1. Rh7Pt [Fm-3m, #225], Co_Pt, 1 in 4: HSE (remark: doubtful: the run may have ended in a false, metastable or unconverged electronic or spin state) spin polarisation near the Fermi level 2.42 %, net spin moment of the cell 1.461 μB
2. Si [Ia-3, #206], Nb_Si, 1 in 64: rMS-RPBEl (remark: doubtful: it includes the strain energy of another functional's geometry) substitution energy 2.03 eV
3. BaSi2 [P6/mmm, #191]: HSE calculated band gap 0.00 eV [experimental value: BaSi2 (orthorhombic, BaSi2 type, Pnma): band gap = 1.3 eV (300 K, indirect; one of two listed values)]
4. (001) TaW3Si8 surface [C2/m, #12], 7.9 Å film: r²SCAN mean distance to the nearest neighbour 2.530 Å, distance between the film's outermost nuclei 6.388 Å, shortest distance between two atoms 2.513 Å
5. Mn3N2, thin film exposing the (101) face, about 11 Å thick: HSE (remark: not the ground state) density of states within about 0.2 eV of the Fermi level 0.262 states/eV per atom, spin polarisation near the Fermi level -10.48 %, largest spin moment on one atom 2.991 μB
6. Al7P4As3 [R3, #146], Si_P (site 2 of 2), 1 in 12: r²SCAN+SOC substitution energy 2.92 eV
7. wolframite-type GaTaO4, Pt_Ga, 12.5% Pt: HSE calculated widest gap near the Fermi level 1.849 eV, calculated gap between filled and empty levels 1.849 eV, net spin moment of the cell 1 μB, largest spin moment on one atom 0.572 μB [experimental value: undoped GaTaO4 (P2/c): band gap = 4.61 eV (powder, diffuse reflectance)]
8. AgCuHgGeSe4 [I-4, #82], Ga_Hg, 1 in 4: r²SCAN+rVV10+SOC (remark: doubtful: it includes the strain energy of another functional's geometry) substitution energy -0.24 eV
9. Ni6Cu5Al [Immm, #71], Ag_Cu (site 3 of 3), 1 in 15: r²SCAN+SOC density of states within about 0.4 eV of the Fermi level 1.025 states/eV per atom
10. Hf3VN4 [R-3m, #166]: r²SCAN lattice constant a 3.165 Å, lattice constant c 60.49 Å
11. (001) ordered K0.5Li0.5CuCl2 surface [I222, #23], 8.0 Å film: DFT-LDA surface energy 0.20 J/m2
12. NbV2C2 [R-3m, #166], Vac_C^0, 35-atom cell, from the pure elements: rev-vdW-DF2 (remark: doubtful: it includes the strain energy of another functional's geometry) formation energy 1.55 eV